Calculated properties

HSE gives RbMg4PAs2 [P4/mmm, #123] (remark: doubtful) a m_e* of 0.37 m₀.
LDA gives C4H6I2N2Zn [Cmcm, #63] (P = 2 GPa) (remark: doubtful) a m_e* of 2.23 m₀.
r²SCAN predicts that RaMgAsH [P3m1, #156] has a m_e* of 0.33 m₀.
rVV10 gives C7H6ClN3O4S2 [P1] (+1% biaxial strain in the (001) plane) (remark: doubtful: the cell isn't fully relaxed) a m_e* of 4.36 m₀.
GGA-PBEsol gives BaMnZnF6 [P312] a m_e* of 0.53 m₀.
mBJ predicts that Rb3TcO4 [I-42m, #121] (+2% [100] uniaxial strain) has a m_e* of 3.35 m₀.
r²SCAN predicts that Na4K2I5Cl [C2/m] (+1.2% shear strain between [010] and [001]) has a m_e* of 0.33 m₀.
r²SCAN gives Ti2Pt2InSb [I-42d] (+2.4% biaxial strain in the (001) plane, other dimensions held) (remark: doubtful) a m_e* of 0.81 m₀.
HSE gives BaAgNaSe2 [Cmme, #67] a m_e* of 0.18 m₀.
r²SCAN+D3(BJ) predicts that C2H4S2 [Pna21, #33] (shear strain of +0.75% between the [010] and [100] directions) (remark: doubtful: the cell may not be fully relaxed) has a m_e* of 2.35 m₀.
rev-vdW-DF2+U gives Cd2Al2SiGeO8F2 [C2] a m_e* of 0.35 m₀.
N12 gives TlNbF8 [Amm2, #38] a m_e* of 0.51 m₀.
BLYP gives Mg3Cd2HgSe6 [P3m1, #156] (P = 8 GPa) a m_e* of 0.12 m₀.
HSE06+D3(BJ) predicts that α-oxygen (O) ((100) biaxial strain, ε = -1.5%) has a m_e* of 1.92 m₀.
mBJ gives silver aluminum ditelluride (AgAlTe2) [I-42d, #122] ((100) biaxial strain, ε = -3%) a m_e* of 0.18 m₀.
HSE predicts that AgIn2AsSe2 [I-4m2, #119] has a m_e* of 0.06 m₀.
rev-vdW-DF2 gives InAs7O12 [P1, #1] (remark: doubtful) a m_e* of 1.66 m₀.
HSE gives Cd3S2Te [Cm, #8] (+4.5% biaxial (001) strain at constant perpendicular cell length) a m_e* of 0.13 m₀.
TASK gives CdTiN2 [P3m1, #156] a m_e* of 0.32 m₀.
GGA-PBEsol predicts that LiB3S5 [P1, #1] has a m_e* of 1.19 m₀.
r²SCAN+rVV10 predicts that hexagonal boron nitride ((0001) biaxial strain, ε = -4.5%) has a m_e* of 0.54 m₀.
HSE gives Au2HgSiSTe3 [Cm] a m_e* of 0.15 m₀.
r²SCAN gives NaICl2 [P63/mmc, #194] a m_e* of 0.60 m₀.
rev-vdW-DF2 predicts that As4Se5 [P21/m] has a m_e* of 0.37 m₀.
r²SCAN+D3(BJ) predicts that C4H10N2S4 [P21/c] (+3% shear strain between [010] and [001]) has a m_e* of 1.32 m₀.
MGGAC gives wurtzite zinc monoselenide [P63mc, #186] (-0.75% [1-100] uniaxial strain) a m_e* of 0.17 m₀. Measurements on unstrained ZnSe (F-43m) find an electron mass of 0.13 m_e.
GLLB-SC predicts that cubic Hf3N4 [I-43d] has a m_e* of 0.43 m₀.
LDA predicts that BaPb2Te3 [P-3m1] (+0.5% biaxial strain in the (0001) plane) has a m_e* of 0.17 m₀.
HLE16 predicts that C13H10N4O5 [C2] (remark: doubtful) has a m_e* of 6.79 m₀.
vdW-DF-cx gives Na6AsPS8 [Pm, #6] (-1% [001] uniaxial strain) (remark: doubtful) a m_e* of 1.98 m₀.
r²SCAN gives Cd2Sn2SiO8 [C2/m, #12] a m_e* of 0.25 m₀.
r²SCAN predicts that MgAg2SiTe4 [I-42m, #121] (-0.5% [110] uniaxial strain) has a m_e* of 0.15 m₀.